Calculated properties

chalcopyrite CuInS2 in I-42d; r2SCAN; electron effective mass 0.11 electron masses; vs experiment: electron mass 0.16 m_e
orthorhombic Li2Be2SiTe5 in Imm2; r2SCAN; electron effective mass 0.38 electron masses
FeGa2S4 in P-3m1; r2SCAN; electron effective mass 8.15 electron masses
trigonal Bi2Cd2S3I4 in P-3m1; r2SCAN+D4; electron effective mass 0.26 electron masses
orthorhombic ZnAlSbSe in Pmn21; r2SCAN; electron effective mass 0.16 electron masses
Sr2CrOsO6 in R-3; r2SCAN; electron effective mass 1.93 electron masses
cubic Ba2LuAsO6 in Fm-3m; r2SCAN; electron effective mass 0.41 electron masses
monoclinic In3Si2H2S3 in P21/m; r2SCAN+rVV10; electron effective mass 0.38 electron masses
double perovskite Ba2LuSbO6; r2SCAN; electron effective mass 0.38 electron masses
hexagonal Ca2CuZn2P3 in P63/mmc; r2SCAN; electron effective mass 0.54 electron masses
rhombohedral LaAlO3 in R-3c; r2SCAN; electron effective mass 0.85 electron masses
hexagonal LiMnSb in P63mc; r2SCAN+rVV10; electron effective mass 0.69 electron masses
orthorhombic LiCaAs in Pnma; r2SCAN; electron effective mass 0.60 electron masses
hexagonal AgScO2 in P63/mmc; r2SCAN; electron effective mass 0.63 electron masses
trigonal Li2ThN2 in P-3; r2SCAN; electron effective mass 1.48 electron masses
rhombohedral InGa3Se4 in R3m; r2SCAN+rVV10; electron effective mass 0.15 electron masses
α-germanium(II) telluride; r2SCAN+rVV10; electron effective mass 0.17 electron masses
Li9Ag3Sb4 in P-43m; r2SCAN; electron effective mass 0.61 electron masses
hexagonal LiBaAs in P-6m2; r2SCAN+rVV10; electron effective mass 0.22 electron masses
rhombohedral Cu2ZrBr6 in R-3; r2SCAN+rVV10; electron effective mass 1.95 electron masses
2H-molybdenum(IV) selenide; r2SCAN+D4; electron effective mass 0.75 electron masses; vs experiment: MoSe2 (1H monolayer, P63/mmc): electron mass 0.8 m_e (monolayer, temperature dependence of Shubnikov-de Haas oscillation amplitude)
trigonal Sr3H4S5 in P-3m1; r2SCAN+rVV10; electron effective mass 0.86 electron masses
antifluorite dilithium selenide; r2SCAN; electron effective mass 0.38 electron masses
cubic Sr3WP4 in I-43m; PBE; electron effective mass 0.21 electron masses